Simulation summary

When Ru₂Al₃ (space group I4/mmm, No. 139) (-2% uniaxial strain along [100]) is calculated with r²SCAN (remark: without LO-TO splitting), the top optical phonon is 413 cm-1.
We ran PBEsol on Mg3WN3 (space group Cmcm) (remark: without LO-TO splitting) and found that its top optical phonon is 798 cm-1.
We ran PET-MAD-S 1.6 (machine-learned potential) on SrSn₄Se₅ (space group Immm, No. 71) (remark: without LO-TO splitting) and found that its top optical phonon is 179 cm-1.
When SrAgIn (space group Imm2) (-1.5% biaxial strain in the (001) plane) is calculated with PBEsol (remark: without LO-TO splitting), the top optical phonon is 142 cm-1.
We ran PBEsol on Ta₂W₂Nb (space group C2/m, No. 12) (remark: without LO-TO splitting) and found that its top optical phonon is 219 cm-1.
When In5Sn (space group Cmmm) is calculated with PET-OMAD-S (machine-learned potential) (remark: without LO-TO splitting), the top optical phonon is 106 cm-1.
When Y3InN (space group Pm-3m) is calculated with AM05+U (remark: without LO-TO splitting), the top optical phonon is 414 cm-1.
We ran PBEsol on CdSc₃N (space group Pm-3m, No. 221) (remark: without LO-TO splitting) and found that its top optical phonon is 441 cm-1.
We ran HISS on CsRbHOCl (space group P1) (+1.5% biaxial strain in the (001) plane, other dimensions held) (remark: doubtful: the cell may not be fully relaxed; without LO-TO splitting) and found that its top optical phonon is 3953 cm-1.
When AlPS₄ (space group I222, No. 23) is calculated with r2SCAN+D3(BJ) (remark: without LO-TO splitting), the top optical phonon is 592 cm-1.
When GaAl4N5 (space group Immm) (at 9 GPa) is calculated with r²SCAN (remark: without LO-TO splitting), the top optical phonon is 830 cm-1.
We ran PBEsol on W₂AlC (space group P6₃/mmc, No. 194) (remark: without LO-TO splitting) and found that its top optical phonon is 703 cm-1.
When YZrSn (space group P4/nmm, No. 129) is calculated with PBEsol (remark: without LO-TO splitting), the top optical phonon is 209 cm-1.
We ran r²SCAN on Pb₃Si₂ (space group R-3m, No. 166) (on the lattice of Sn3Si2) (remark: without LO-TO splitting) and found that its top optical phonon is 479 cm-1.
We ran PBEsol on CaV₂O₅ (space group Pmmn, No. 59) (remark: without LO-TO splitting) and found that its top optical phonon is 915 cm-1. When CaV2O5 (Pmmn) is measured, the highest zone-centre phonon is 956 cm⁻¹ (unpolarized infrared reflectivity).
We ran MACE-MPA-0 (machine-learned potential) on In₂Ga₃As₄Sb (space group Cm, No. 8) (remark: without LO-TO splitting) and found that its top optical phonon is 234 cm-1.